DFT results

Li2CuCo2O6 (C2/m); r2SCAN+U; density: 4.94 g/cm^3; E_hull (compound itself excluded from the hull): 58 meV per atom
K2Mg4SnSb2 (I4/mmm); GGA-PBE; formation enthalpy: -0.47 eV per atom
La3Ni2B14 (I4/mmm); r²SCAN; bulk modulus K: 175 GPa
BaAgAl2Sn (P4/nmm); r2SCAN+rVV10; V/N: 25.0 Å^3/atom
MnAlSb2O6 (P-1); r2SCAN+rVV10; V/N: 14.2 Å^3/atom
lithium carbodiimide (P42/mnm); r²SCAN; net magnetization: 0.00 Bohr magnetons per atom
SrIn4 (C2/m); r²SCAN; formation enthalpy: -0.41 eV per atom
AgBiSeCl2 (Cmcm); r2SCAN+rVV10; V/N: 25.0 Å^3/atom
MnCuP (Pnma); HSE; E_g^HSE06: 0.48 eV
NaMn3O6 (P1); r²SCAN; V/N: 11.2 Å^3/atom
CaMn2Ga2 (Immm); r²SCAN; net magnetization: 0.00 Bohr magnetons per atom
Cs4PbMnSe4 (I-4); GGA-PBE; formation enthalpy: -0.86 eV per atom
YMg2 Laves phase; GGA-PBE; V/N: 26.1 Å^3/atom; vs measured: volume 25.65 Å³/atom (diffraction)
TlAgSe (P4/nmm), temperature: 300, doping: 20; r²SCAN; Fermi surface complexity factor at 300 K for an electron concentration of 10²⁰ cm⁻³: 5.2; n-type PF_best/PF_worst at 300 K and the optimal doping for the best axis: 1.7; Fermi surface complexity factor at 300 K for a hole concentration of 10²⁰ cm⁻³: 13.8; ratio of the maximum p-type power factor along the best axis to the worst-axis power factor at the same carrier concentration and 300 K: 5.5
Sc3Ti2GeSi2 (Cmcm); GGA-PBE; density: 4.11 g/cm^3; cohesive energy per atom: 5.15 eV per atom; density of states at the Fermi level: 0.69 per eV per atom
CoFeSiO4 (Imma); r2SCAN+U; E_hull (compound itself excluded from the hull): 17 meV per atom
WBeB (P63/mmc); GGA-PBE; shear elastic modulus: 214.6 GPa; tensile modulus: 511 GPa
TaWReRu (F-43m); r²SCAN; V/N: 15.5 Å^3/atom
YSbAs (P-1); r²SCAN; formation enthalpy: -0.90 eV per atom
Mn6PtAu2 (Immm); r²SCAN; V/N: 15.3 Å^3/atom
Cu(IO3)3 (R-3); r2SCAN+rVV10; density: 5.49 g/cm^3; cohesive energy per atom: 2.98 eV per atom
ZrNbRe2 (Fm-3m); r²SCAN; V/N: 16.9 Å^3/atom
CoMn2Fe3O8 (R-3m); r²SCAN; net magnetization: 0.36 Bohr magnetons per atom
Th3RhIr2P3 (P-3m1); r²SCAN; net magnetization: 0.00 Bohr magnetons per atom
VCr2Si6 (I4/mmm); GGA-PBE; formation enthalpy: -0.38 eV per atom
dimanganese trioxide (Fdd2); r2SCAN+U+rVV10; density: 5.24 g/cm^3; E_hull (compound itself excluded from the hull): 54 meV per atom; vs measured: Mn2O3 (Ia-3): density 4.81 g/cm³ (given as specific gravity)
Cr2SbAsO6 (P-3); r²SCAN; net magnetization: 0.00 Bohr magnetons per atom
LiN (Pmmm); r²SCAN; V/N: 9.0 Å^3/atom
AlSi2O5(OH) (P-1); HSE; calculated minimum vertical gap between the valence and conduction bands: 7.76 eV
Y2AlSi2 (Immm); GGA-PBE; density: 4.24 g/cm^3; E_hull (compound itself excluded from the hull): -14 meV per atom; cohesive energy per atom: 4.93 eV per atom; density of states at the Fermi level: 0.53 per eV per atom
Li4PdCdGe2 (P-4m2); r²SCAN; V/N: 15.1 Å^3/atom
double perovskite Ca2ScTaO6; r²SCAN; formation enthalpy: -3.50 eV per atom